When TaRhGa (space group P6_3/mmc, no. 194) is calculated with r²SCAN, the volume per atom is 15.1 A^3/atom.
When C20H18Br2O4 (space group P-1, no. 2) is calculated with r2SCAN+rVV10, the volume per atom is 10.3 A^3/atom. In the lab, it shows a volume of 10.47 Å³/atom (100 K, diffraction).